First-principles data

When AgCd2AlSe4 (space group #121) is calculated with DFT (LDA), the atomic volume is 25.1 Å³/atom.

When V11Co (space group Immm) (-2.4% uniaxial strain along [001]) is calculated with MEAM (force field), the atomic volume is 13.4 Å³/atom.

When PtBiSn6 (space group #148) is calculated with vdW-DF3-opt2, the atomic volume is 27.7 Å³/atom.

We ran EAM (force field) on Pt2Cu (space group #227) and found that its atomic volume is 14.5 Å³/atom.

When LaCu4Sn2 (space group #140) is calculated with hybrid DFT (HSE06), the atomic volume is 18.5 Å³/atom.

When MnFe3Co2Pt4 (space group Pmm2) is calculated with PET-OMat-S (machine-learned potential), the atomic volume is 12.8 Å³/atom.

When Ti2InN MAX phase ([1-100] axis strained uniaxially by -0.8%) is calculated with PET-OMAD-S (machine-learned potential), the atomic volume is 14.0 Å³/atom.

We ran r2SCAN+D3(BJ) on Hf2PtSe3Te3 (space group Cm) (+0.8% uniaxial strain along [100]) and found that its atomic volume is 26.9 Å³/atom.

We ran r2SCAN+rVV10 on Ir2Ni (space group #164) and found that its atomic volume is 13.0 Å³/atom.

When VPd5 (space group #65) (-1.6% (100) biaxial strain) is calculated with DFT (r2SCAN), the atomic volume is 14.5 Å³/atom.

We ran DFT (PBEsol) on BaMgZn5P2 (space group #123) and found that its atomic volume is 18.3 Å³/atom.

When zircon-type ZrSiO4 is calculated with hybrid DFT (HSE06), the atomic volume is 10.9 Å³/atom. Experiment gives it a volume of 10.97 Å³/atom (diffraction).

We ran DFT (PBEsol) on In3Ga4Sb3As4 (space group R3m) and found that its atomic volume is 27.6 Å³/atom.

When C6H16O14 (space group #2) (-1% (001) biaxial strain) is calculated with r2SCAN+D3(BJ), the atomic volume is 7.1 Å³/atom. In the lab, unstrained C6H16O14 (P-1) shows a volume of 7.50 Å³/atom (295 K, diffraction).

We ran rVV10 on C14H10N2 (space group #14) (under 2 GPa) and found that its atomic volume is 8.2 Å³/atom. Measurements on C14H10N2 (P21/c) at ambient pressure find a volume of 9.51 Å³/atom (296 K, diffraction).

When CuAuSn6 (space group #148) is calculated with SevenNet-0 (machine-learned potential), the atomic volume is 25.0 Å³/atom.

When Hg3Zn3Se4Te2 (space group P3m1) (+2% biaxial strain in the (0001) plane) is calculated with DFT (PBEsol), the atomic volume is 28.0 Å³/atom.

When moschelite (HgI) (under 0.5 GPa) is calculated with r2SCAN+D3(BJ), the atomic volume is 34.8 Å³/atom. Experiment gives HgI (I4/mmm) at ambient pressure a volume of 35.39 Å³/atom (diffraction).

We ran CHGNet 0.3.0 (machine-learned potential) on MnAl (space group #221) and found that its atomic volume is 12.9 Å³/atom.

We ran PET-OMAD-S (machine-learned potential) on NbPdSi (space group #62) and found that its atomic volume is 14.8 Å³/atom.

We ran PET-OMat-S (machine-learned potential) on PtCuAl (space group Imma) and found that its atomic volume is 13.7 Å³/atom.

When ZnGa2S4 (space group #164) (under 4 GPa) is calculated with r2SCAN+D3(BJ), the atomic volume is 18.7 Å³/atom.

We ran DFT (r2SCAN) on Cs2CrClBr5 (space group #107) (ferromagnetic (001) sheets with alternating magnetization) and found that its atomic volume is 33.3 Å³/atom.

We ran DFT (r2SCAN) on Cu2CoS3 (space group #59) ([001] axis strained uniaxially by -0.5%) and found that its atomic volume is 17.9 Å³/atom.